Calculated properties

According to DFT-PBEsol, RhCo6Pt (space group P-6m2) has a magnetic moment of 1.40 μB per atom.
According to HSE06+BSE, AuInS$_2$ (space group P4$_2$/m, No. 84) ((001)-plane biaxial strain: +1%) has a binding energy of the lowest direct exciton of 0.810 eV, an energy of the lowest bright exciton of 3.386 eV and a refractive index at 589 nm with excitons of 2.342.
At the DFT-HSE06 level, B$_4$PAsSb$_2$ (space group Amm2, No. 38) (remark: doubtful: it includes the strain energy of another functional's geometry) shows a formation energy of 0.11 eV per atom.
According to optB88-vdW, Fe2Rh5Si (space group Pbam) has a magnetic moment of 1.12 μB per atom.
At the DFT-r2SCAN level, BaPbAu$_2$As$_2$ (space group P$\bar{3}$m1, No. 164) ((11$\bar{2}$0)-plane biaxial strain: +0.8%) shows a lattice constant a of 4.509 Å, a lattice constant c of 8.836 Å, a density of 9.549 g/cm³, a mean distance to the nearest neighbour of 2.843 Å, a shortest distance from Au to its first shell of neighbours of 2.602 Å and a longest distance from Au to its first shell of neighbours of 2.608 Å.
At the HSE06+D3(BJ) level, C$_2$H$_2$N$_6$O$_4$ (space group P2$_1$/c, No. 14) (at 3 gigapascals) shows a volume of 9.7 Å³ per atom. As measured, C2H2N6O4 (P21/c) at ambient pressure has a volume of 11.47 Å³/atom (293 K, diffraction).
According to PET-OMAD-S+D3(BJ) (machine-learned potential), C$_8$H$_{14}$O$_4$ (space group P1, No. 1) (at 0.5 gigapascals) has a volume of 7.6 Å³ per atom. In the lab, C8H14O4 (P1) at ambient pressure shows a volume of 8.53 Å³/atom (296 K, diffraction).
At the DFT-PBEsol level, Fe$_5$CoNi$_2$ (space group I4/mmm, No. 139) shows a density of states within about 0.2 eV of the Fermi level of 0.867 states/eV per atom, a spin polarisation near the Fermi level of -34.51 % and a largest spin moment on one atom of 2.568 μB.